DFT-PBE predicts that a (0001) slab of Re₃Ni (about 9 Å thick, with Pt for the outermost Ni) has a work function φ of 5.38 eV.
WC predicts that a rutile-type SiO₂(100) slab (8.4 Å film) (remark: doubtful: it includes the strain energy of another functional's geometry) has a surface energy σ of 1.44 J m-2. In the lab, SiO2 (amorphous) shows a mean surface energy of 0.259 J/m² (296 K, surface in air, HF solution calorimetry).
PET-OMAD-S (machine-learned potential) gives Al substituting for In in In2SbAs [P-4m2] (1 in 16) a substitution energy E_sub of -0.21 eV.
PBE+D3(BJ) predicts that trigonal TiS₂ [P3̄m1] has a formation energy per atom of -1.41 eV/atom. Experiment gives it a formation enthalpy of -407.1 kJ/mol (hexagonal, 298 K).
DFT-r2SCAN gives a neutral nitrogen-site vacancy (next to 4 Ta and 2 W) in orthorhombic TaWN₂ [Pmm2] (32-atom cell) an average outward movement of the atoms coordinating the defect site of -0.018 angstrom and a largest host-atom relaxation distance of 0.023 angstrom.
HSE06@PBE gives a (0001) slab of CO₂ (about 8 Å thick, with S for the outermost O) a CBM depth below vacuum of 3.04 eV.
DFT-PBEsol predicts that a neutral gold antisite on the cadmium site in trigonal AuCdSn₂ [P3̄m1] (36-atom cell) has an average outward movement of the atoms coordinating the defect site of -0.083 angstrom and a largest host-atom relaxation distance of 0.132 angstrom.
r2SCAN+rVV10 gives an orthorhombic Ta₂MoSi₆(001) slab [C222] (13.1 Å film) a work function φ of 3.97 eV.
DFT (LDA) gives monoclinic H₂MnO₂ [C2/m] a largest local spin magnetic moment μ_spin of 4.792 μ_B. As measured, H2MnO2 (P-3m1) has an ordered moment of 4.95 μB (for Mn, at a low temperature).
PET-MAD-S 1.6 (machine-learned potential) predicts that a neutral fluorine interstitial defect in hexagonal TiMoTe₄ [P6̄m2] (under +1.5% of biaxial strain in the (0001) plane, 24-atom cell, from the pure elements) (remark: doubtful: it includes the strain energy of another functional's geometry) has an energy of formation of -3.20 eV.
DFT-r2SCAN gives a monoclinic Sr₂ZnWO₆(010) slab (5.6 Å film) (remark: doubtful: it includes the strain energy of another functional's geometry) a surface energy σ of 1.09 J m-2.
SCAN predicts that MnP-type PtGe has a density of states N(E) averaged over approximately E_F ± 0.2 eV of 0.228 states/eV per atom.